Simulation summary

Task: estimate the r²SCAN result for the (11-20) surface of Al3CuAg in P3m1 (t_film = 8.4 Å).
Answer: near-Fermi-level density of states (DOS, window half-width ≈ 0.2 eV) 0.289 states/eV per atom

Task: estimate the GGA-PBEsol result for Cs2PbSnBr2Cl4 in I4/mmm.
Answer: formation energy per atom -1.48 eV atom⁻¹

Q: What does GGA-PBE give for the (1 0 0) surface of orthorhombic magnesium silicon nitride (t_film = 13.3 Å)?
A: The E_surf is 1.87 J/m^2.

Task: estimate the GGA-PBEsol result for the (100) surface of TiSiO4 in Pmn21 (5.6 Å film) (remark: doubtful: a label or description may not fit the structure that was computed).
Answer: calculated minimum direct band gap 3.203 eV

Task: estimate the GFN1-xTB (tight binding) result for ordered Si0.625Ge0.375 in P1.
Answer: V/N 21.0 Å3/atom

Task: estimate the GGA-PBEsol result for ordered Al0.5In0.5 in P4/mmm (remark: doubtful: it includes the strain energy of another functional's geometry).
Answer: ΔH_mix from the Fm-3m end members Al and In 157.4 meV per atom

Q: What does PBE+D3(BJ) give for NbSeSBr2 in Cm (remark: doubtful)?
A: The effective mass of electrons is 1.35 m_e.

Task: estimate the rev-vdW-DF2 result for InSbTe3 in R3m (remark: doubtful).
Answer: near-Fermi-level density of states (DOS, window half-width ≈ 0.2 eV) 0.185 states/eV per atom

Q: What does LDA give for Y2AsPO8 in I-4m2?
A: The polycrystalline transverse sound velocity is 3.589 km/s and the Debye temperature derived from elastic moduli is 521.2 K.

Task: estimate the GGA-PBE result for the (100) surface of In3PAsSb in Imm2 (8.9 Å film).
Answer: E_vac − E_CBM 4.10 eV

Task: estimate the HSE06@PBE result for the (0 0 1) surface of α-lead fluoride (t_film = 11.5 Å).
Answer: VBM depth below vacuum 7.34 eV

Q: What does PET-OMat-S (machine-learned potential) give for NiFe3Sb3As5 in Pm?
A: The formation energy per atom is -0.13 eV atom⁻¹.

Q: What does GGA-PBE give for aluminum phosphate (AlPO4) in P21?
A: The calculated minimum direct band gap is 5.450 eV.

Q: What does r²SCAN give for the (001) surface of cotunnite-type SrH2 in Pnma (14.4 Å film)?
A: The E_vac − E_CBM is 1.00 eV.

Q: What does LDA give for the (1 0 0) surface of SnPb2Se3 in I4/mmm (t_film = 8.6 Å)?
A: The E_vac − E_CBM is 4.05 eV.

In experiments on GeO2 (P3221), the volume is 13.54 Å³/atom (298 K, diffraction).
Q: What does rigid-ion Morse (force field) give for alpha-quartz GeO2 in P3221?
A: The V/N is 16.6 Å3/atom.

Q: What does GGA-PBEsol give for the (0 1 0) surface of In4O3Te3 in Cm (t_film = 6.3 Å)?
A: The VBM depth below vacuum is 5.49 eV.

Task: estimate the GGA-PBE result for Sc4InN5 in I4/m.
Answer: calculated minimum direct band gap 1.502 eV

Task: estimate the PET-OMat-S (machine-learned potential) result for Ni6PGa2 in P-62m.
Answer: bulk elastic modulus 167 GPa

Task: estimate the PET-OMat-S (machine-learned potential) result for InAl2P2As in P3m1.
Answer: lowest zone-centre optic mode frequency (negative when imaginary) 54.67 cm^-1

Task: estimate the revTPSS result for the (1 0 0) surface of zirconia (ZrO2) in P42/nmc (t_film = 5.4 Å).
Answer: VBM depth below vacuum 4.91 eV

Task: estimate the GGA-PBEsol result for the (1 1 0) surface of Ru2NbTi in Fm-3m (t_film = 6.6 Å).
Answer: electron work function 4.59 eV

Task: estimate the GGA-PBE result for a neutral C-on-N antisite in TiNbCN in R3m (28-atom cell, from the pure elements).
Answer: defect formation enthalpy ΔH_f 1.23 eV

Task: estimate the HSE03 result for a (110) film of CuZnO2 (about 8 Å thick ({110} on the underlying tetragonal axes), with Ge for the outermost Cu).
Answer: E_vac − E_CBM 3.75 eV